Computed values

According to HSE06, thortveitite (Sc2Si2O7) (space group C2/m) has a calculated Eg^dir of 6.580 eV.
According to r2SCAN, B₂PAs (space group P4̄m2, #115) (at p = 8 GPa) has a calculated Eg^dir of 1.439 eV.
According to evGW0@r2SCAN, chalcopyrite zinc germanium nitride has a calculated Eg^dir of 3.169 eV. When ZnGeN2 (orthorhombic, Pna21) is measured, the band gap is 3.3 eV (direct).
At the r2SCANh level, CdI2-type hafnium diselenide (shear strain of +1.2% between the [11̄00] and [112̄0] directions) shows a calculated Eg^dir of 2.226 eV. In experiments on unstrained HfSe2 (1T, P-3m1), the smallest direct gap is 2.02 eV (reflectivity).
At the PBEsol level, CoSb2-type iridium pernitride ((010) in-plane biaxial strain of +2.4%, no out-of-plane cell relaxation) shows a calculated Eg^dir of 0.855 eV.
According to TASK, delafossite CuAlO2 (space group R-3m) has a calculated Eg^dir of 3.345 eV.
According to LDA, β-gallium(II) sulfide ([0001] axis strained uniaxially by +0.75%) has a calculated Eg^dir of 1.528 eV. When unstrained GaS (hexagonal, P63/mmc) is measured, the smallest direct gap is 3.05 eV.
At the HSE06 level, Rb₂SnH₆ (space group Fm3̄m, #225) (lattice fixed to that of K₂SnH₆) shows a calculated Eg^dir of 2.923 eV.
According to HSE06, TiSi₃C₄ (space group Pmm2, #25) (+0.5% biaxial strain parallel to (001)) has a calculated Eg^dir of 2.330 eV.
At the HSE06+D3 level, γ-gallium selenide (space group R3m, #160) shows a calculated Eg^dir of 1.903 eV. Experimentally, it has a band gap of 2.0 eV.
According to DD-RSH-CAM, Pt2IBr3 (space group P1) has a calculated Eg^dir of 3.015 eV.
At the HSE06 level, ZrPt₂O₆ (space group P3̄1m, #162) shows a calculated Eg^dir of 3.248 eV.
At the PBEsol+D3 level, SeICl (space group P1) shows a calculated Eg^dir of 0.738 eV.
At the PBEsol level, Cs₂HfCl₄Br₂ (space group C2/m, #12) shows a calculated Eg^dir of 3.711 eV.
At the MS1 level, Ba₂SrAl₂AsP₃ (space group Cm, #8) shows a calculated Eg^dir of 0.716 eV.
At the r2SCAN level, spinel cadmium indate (space group Fd3̄m, #227) (-1% biaxial strain parallel to (110)) shows a calculated Eg^dir of 1.667 eV.